DFT results

Hg3ZnSe3Te (Pm) by PET-OMat-S (machine-learned potential) => volume 30.4 Å³/atom
Sn3Ge3Se2Te4 (Cm) by optPBE-vdW => volume 30.1 Å³/atom
Hg2Be3S3Te2 (R3m) by r²SCAN => volume 22.0 Å³/atom
Ag2SiS3 (Cc) by PET-OMAD-S+D3(BJ) (machine-learned potential) => volume 19.7 Å³/atom
Al3BN2P2 (P-4m2) by HISS => volume 12.7 Å³/atom
ZrAgGa2 (P4/mmm), pressurized to 6 GPa by HSE => volume 16.8 Å³/atom
Sn2Si2Ge (Cm) by r²SCAN => volume 26.0 Å³/atom
MgCdSe2 (P-4m2) by GGA-PBEsol => volume 27.1 Å³/atom
MoRh2Zn (P4/mmm) by PET-MAD-S 1.6 (machine-learned potential) => volume 14.0 Å³/atom
Ag2Al2Se2TeS (P1) by rev-vdW-DF2 => volume 25.2 Å³/atom
LuCo2Ge2 (I4/mmm), uniaxially strained by +3% along [001] by MACE-MPA-0 (machine-learned potential) => volume 15.6 Å³/atom
HfNbRh6 (P4/mmm) by HSE => volume 14.5 Å³/atom
Al3AsSb2 (P3m1), pressurized to 1 GPa by r²SCAN => volume 26.8 Å³/atom
Pb3SrO4 (Pm-3m) by r²SCAN => volume 17.6 Å³/atom
ZrNi2Si2 (Fmmm) by AM05 => volume 13.4 Å³/atom [observed: ZrNi2Si2 (I4/mmm): volume = 13.61 Å³/atom (diffraction)]
SrPdAl3 (Fmm2) by r²SCAN => volume 20.9 Å³/atom